Simulation summary

## Mg2CdHgZnS5 [Cm]
r2SCAN+D3(BJ)-ATM results
remark: doubtful: it includes the strain energy of another functional's geometry
mixing energy relative to Mg2Hg2ZnS5 and Mg2Cd2ZnS5 in the Cm structure: 0.344 meV per atom

## BaIr2Sb2 [I4/mmm]
hybrid DFT (HSE06) results
N(E) within ~0.2 eV of EF: 0.424 states/eV per atom
Voigt–Reuss–Hill shear modulus: 38.50 GPa
Young's modulus E in the Hill approximation: 98.78 GPa
single-crystal elastic constant C11: 158.3 GPa
single-crystal elastic constant C12: 60.85 GPa
single-crystal elastic constant C13: 52.14 GPa

## CaMnSi2O6 [R-3], -2% strain applied along the [11-20] axis
rigid-ion Morse (force field) results
strain energy Es: 1.995 meV per atom
stress along the uniaxial loading direction (positive for tension): -2.555 GPa

## B3N2P [I-4m2], -0.8% strain applied along the [110] axis
DFT (r2SCAN) results
calculated E_gap: 1.47 eV

## Ti3Cr2 [R-3m]
DFT-PBEsol results
calculated E_gap: 0.00 eV

## PtSeBr2 [P2_1/m], at the lattice parameters of PtTeBr2
HSEsol results
calculated E_gap: 1.82 eV

## Sc2ZrN [Immm]
DFT (r2SCAN) results
remark: without LO-TO splitting
maximum zone-center phonon frequency (no LO-TO splitting): 498 cm^-1

## ZrGa2Al [P4/mmm]
DFT-PBEsol results
room-temperature resistivity: 12.6 μΩ·cm

## Ga2NP [R3m], under biaxial strain of +3% in the (0001) plane, other dimensions fixed
SevenNet-0 (machine-learned potential) results
remark: without LO-TO splitting
maximum zone-center phonon frequency (no LO-TO splitting): 479 cm^-1

## MgAl2O4 [Cmcm], +1% uniaxial strain along [001]
r2SCAN+D3(BJ)-ATM results
remark: without LO-TO splitting
maximum zone-center phonon frequency (no LO-TO splitting): 799 cm^-1
measured: unstrained MgAl2O4 (cubic spinel, Fd-3m): highest zone-centre phonon 768 cm⁻¹ (single crystal, confocal Raman)

## KNaAg2C4N4 [P2/m]
DFT-PBEsol results
largest normal-mode wavenumber at the simulation cell's Brillouin-zone center: 2174 cm^-1
mixing energy relative to NaAgC2N2 and KAgC2N2 in the R-3m structure: 6.511 meV per atom

## Ba2PdPtH8 [C2/m]
BLYP results
heat of formation: -0.51 eV/atom

## Ba2AuIn3 [Cm]
DFT-PBEsol results
heat of formation: -0.56 eV/atom

## Zn2GeTe4 [I-42m]
DFT-PBEsol results
Debye temperature from elastic constants: 191.7 K

## KLuO2 [P63/mmc], on the lattice of KYO2
DFT-PBEsol results
calculated E_gap: 3.36 eV

## Sr3GaO [Pm-3m]
SevenNet-l3i5 (machine-learned potential) results
compression modulus: 34 GPa